Calculated properties

GGA-PBEsol run on MnNi₂Li (Fm-3m, #225), keeping the MnPd₂Li lattice finished: density of states within about 0.2 eV of the Fermi level = 0.512 states/eV per atom, mean Fermi velocity = 4.241 10⁵ m/s, spin polarisation near the Fermi level = -2.62 %, shear modulus (Hill average) = 30.65 GPa, Young's modulus (Hill average) = 72.60 GPa, elastic constant C11 = 56.95 GPa
GGA-PBEsol run on Ba2RuNbO6 (P4/mmm), P4/mmm order with 33% unlike pairs finished: net magnetic moment = 0.10 μB per atom
PBEsol+D3(BJ) run on MgCdZnHgSe₄ (Pmm2, #25) finished: calculated smallest direct gap = 0.783 eV
r²SCAN run on BaCu4P2 (R-3m), -3% biaxial strain in the (0001) plane finished: calculated band gap = 0.00 eV
r²SCAN run on CrSBr (chromium sulfide bromide) (C2/m, #12) (remark: doubtful: it includes the strain energy of another functional's geometry) finished: formation energy = -1.10 eV per atom
SCAN run on Bi₂Te₃ (bismuth telluride) (R-3m, #166), at 2 gigapascals finished: calculated band gap = 0.00 eV [lab value: Bi2Te3 (R-3m) at ambient pressure: optical gap 0.2 eV (infrared transmission and reflection)]
vdW-DF2 run on C₁₀H₁₈Br₂N₄S₂Sn (P-1, #2) (remark: doubtful: the cell's symmetry or starting geometry may have kept it from a lower structure) finished: hole mass (harmonic mean over directions) = 3.940 m_e
HSE run on ScIr₂Ga (Fm-3m, #225) finished: density of states within about 0.2 eV of the Fermi level = 0.063 states/eV per atom
r2SCAN+rVV10 run on β-tin selenide, +3% equibiaxial strain in (001), other strain components zero finished: mean electron effective mass = 0.22 electron masses
HSE06+D3(BJ) run on NbSn₂S₆ (C2/m, #12) finished: calculated band gap = 0.00 eV
r²SCAN run on BaSrAu₃Pb₄As (Pmm2, #25) finished: formation energy = -0.47 eV per atom
PBEsol+DMFT run on C₄Cl₃CoO₄Si (R3, #146) finished: largest lasting moment of a d shell in the paramagnet = 0.026 μB, largest instantaneous moment of a d shell = 1.282 μB